crystal, symmetry, measured, method, result
L21 Rh2MnSn, -, -, "PET-OMat (a learned potential that was trained on PBE), at its own relaxed structure and not DFT's", formation energy -0.4 eV/atom
Ca2AlNbO6, P21/c, "static permittivity 27 (ceramic, at 7.02 GHz)", HSE06+D3, static dielectric constant 22
Heusler Pd2TiIn, -, -, DFT-r2SCAN, cohesive energy 4.44 eV per atom
L12 YPt3, Pm-3m, "formation enthalpy -347.6 kJ/mol, or -0.9007 eV/atom (direct synthesis calorimetry)", LAK, formation energy -1.0 eV/atom